First-principles data

SrCu₂SnSb₂ in P3̄m1, no. 164 by DFT (LDA) (remark: without LO-TO splitting) -> highest Γ-point phonon frequency 200 cm^-1
CaV₂In₄ in I4/mmm, no. 139 by PET-OMat-S (machine-learned potential) (remark: not the ground state; without LO-TO splitting) -> highest Γ-point phonon frequency 211 cm^-1
GeO₂ in P2₁/c, no. 14 by DFT (PBEsol) (remark: without LO-TO splitting) -> highest Γ-point phonon frequency 1015 cm^-1; vs experiment: GeO2 (rutile, P42/mnm): highest zone-centre phonon 870 cm⁻¹ (single crystal, nonpolarized backscattering Raman)
VCo₂Pb in Fm3̄m, no. 225 by HSE12s (remark: doubtful; without LO-TO splitting) -> highest Γ-point phonon frequency 197 cm^-1
Nb₈Tl in I4/mmm, no. 139 by PET-OMAD-S (machine-learned potential) (remark: without LO-TO splitting) -> highest Γ-point phonon frequency 201 cm^-1
VRh₇ in P6̄m2, no. 187 by DFT (PBEsol) (remark: without LO-TO splitting) -> highest Γ-point phonon frequency 264 cm^-1
Ga₂Al₂NSb₃ in Cm, no. 8 by PET-OMat-S (machine-learned potential) (remark: without LO-TO splitting) -> highest Γ-point phonon frequency 567 cm^-1
Sc₂GeO₅ in C2/c, no. 15, -1% [010] uniaxial strain by DFT (PBEsol) (remark: without LO-TO splitting) -> highest Γ-point phonon frequency 830 cm^-1
SrGaSiH in P3m1, no. 156, (101̄0)-plane biaxial strain: +2.4%, cell clamped out of plane by DFT (PBEsol) (remark: without LO-TO splitting) -> highest Γ-point phonon frequency 1091 cm^-1
Sr₄CuAuAs₂ in P4/mmm, no. 123 by MACE-MPA-0 (machine-learned potential) (remark: without LO-TO splitting) -> highest Γ-point phonon frequency 127 cm^-1
YCuNiGe₂ in I4̄m2, no. 119 by MACE-MPA-0 (machine-learned potential) (remark: without LO-TO splitting) -> highest Γ-point phonon frequency 226 cm^-1
Nb₂RuIrO₈ in Imm2, no. 44 by MACE-MPA-0 (machine-learned potential) (remark: without LO-TO splitting) -> highest Γ-point phonon frequency 721 cm^-1
rock-salt RbF, +2% [001] uniaxial strain by DFT (PBEsol) (remark: without LO-TO splitting) -> highest Γ-point phonon frequency 155 cm^-1; vs experiment: unstrained RbF (Fm-3m): highest zone-centre phonon 156 cm⁻¹ (far-infrared reflection)
Y₂W in I4/mmm, no. 139, at 2 GPa by hybrid DFT (HSE06) (remark: without LO-TO splitting) -> highest Γ-point phonon frequency 186 cm^-1
Mg₂Fe₃Al in R3̄m, no. 166 by DFT (PBEsol) (remark: without LO-TO splitting) -> highest Γ-point phonon frequency 417 cm^-1
MoCoNi2Si5 in Imm2 by PET-OMat-S (machine-learned potential) (remark: without LO-TO splitting) -> highest Γ-point phonon frequency 370 cm^-1